DFT results

| crystal | space group | case | theory | result | lab value |
|---|---|---|---|---|---|
| Ga5BN6 | R3, No. 146 | - | GFN1-xTB (tight binding) | shear modulus (Hill average) 63.56 GPa; Young's modulus (Hill average) 162.0 GPa; elastic constant C11 211.5 GPa; elastic constant C12 78.31 GPa; elastic constant C13 65.74 GPa; elastic constant C33 236.5 GPa | - |
| W2MoSi6 | C222, No. 21 | -3.6% biaxial strain in the (010) plane | DFT (LDA) | volume 12.5 Å³/atom | - |
| Tl3AsS3 | R3m, No. 160 | +2.25% shear strain between [0001] and [11-20] | DFT (PBE) | hole mass (harmonic mean over directions) 0.387 m_e | - |
| NbSiC2 | P3m1, No. 156 | - | DFT (PBEsol) | lattice constant a 3.204 Å; lattice constant c 21.73 Å; density 4.985 g/cm³; mean distance to the nearest neighbour 1.963 Å; shortest distance from C to its first shell of neighbours 1.893 Å; longest distance from C to its first shell of neighbours 2.163 Å | - |
| PtNiSi | P3m1, No. 156 | - | revTPSS | theoretical band gap 0.00 eV | PtNiSi (P-62m): band gap = 0 eV (metallic, no gap) |
| ordered MoSe0.5S1.5 | - | 2D sheet, -1.6% uniaxial strain along a shortest lattice vector | PET-MAD-S 1.6+D3(BJ) (machine-learned potential) | energy relative to the unstrained cell 3.074 meV/atom; uniaxial stress, positive in tension -2.082 N/m | - |
| Cs2Ni3SnF12 | R-3m, No. 166 | - | PBE+U | lattice constant a 7.418 Å; lattice constant c 19.05 Å | - |
| CoAgRu2 | P6/mmm, No. 191 | - | MACE-MPA-0 (machine-learned potential) | lowest optical phonon at the zone centre (negative if imaginary) -150.8 cm⁻¹ | - |